We ran HSE06 hybrid DFT on lithium iron dioxide (space group C2/m) and found that its computed bandgap is 2.2 eV.
When Nb20Ga4As8O (space group Cm) (no spin) is calculated with r2SCAN meta-GGA, the cell volume per atom is 16 Å^3/atom.
We ran r2SCAN meta-GGA on W2Si (space group I4/mcm) and found that its formation energy from the elements is -0.1 eV per atom.
When a (71-1)-oriented Cs3BiO surface (space group Cm) is calculated with r2SCAN+rVV10 (remark: perhaps lowered by a distortion), the γ_surf is 0.3 J/m^2.
We ran HSE06 hybrid DFT on NaSnP (space group R3m) and found that its computed smallest direct gap is 1.97 eV.
When a (001)-oriented ZrPt5Al surface (space group P4/mmm) is calculated with r2SCAN meta-GGA, the γ_surf is 2.0 J/m^2.
We ran r2SCAN meta-GGA on a (001)-oriented Ta4N5 surface (space group I4/m) and found that its γ_surf is 1.5 J/m^2.
When YGe2 (space group Cmcm) is calculated with r2SCAN meta-GGA, the formation energy from the elements is -0.7 eV per atom.
When Mg32V7MoO40 (space group P2/m) is calculated with r2SCAN+U, the cell volume per atom is 10 Å^3/atom.
When beryllium diphosphide (space group C2/c) is calculated with r2SCAN meta-GGA, the formation energy from the elements is -0.4 eV per atom.
We ran r2SCAN+rVV10 on ThCo2 (space group P6/mmm) and found that its net spin moment is 0.0 Bohr magnetons per atom.
As measured, As2O5 (P212121) has a volume of 12.07 Å³/atom (diffraction). When arsenic anhydride (space group C2/c) is calculated with r2SCAN+rVV10, the cell volume per atom is 11 Å^3/atom.
We ran r2SCAN meta-GGA on NaY2Al7C7 (space group P-3m1) and found that its net spin moment is 0.0 Bohr magnetons per atom.
We ran r2SCAN meta-GGA on Mn4Co4Rh4SnSb3 (space group Cmmm) and found that its highest magnetic moment on any atom is 3.84 μ_B, its magnetisation μ_0M is 1.15 T, its absolute DOS spin polarization at E_F is 97 % and its min(E_non-FM) − E_FM is 110 meV per magnetic atom.
We ran DFT (PBEsol) on La6AsS5 (space group C2/m) and found that its cell volume per atom is 25 Å^3/atom.
We ran a search for surface states (r2SCAN) on ordered ZnBeSe1.5S0.5 (space group C2) (remark: may differ on a face or cut of like energy) and found that its computed extension of empty surface states into the gap from the conduction band edge is 0.13 eV, its computed extension of filled surface states into the gap from the valence band edge is 0.00 eV and its computed energy range of the band gap covered by surface states is 0.13 eV.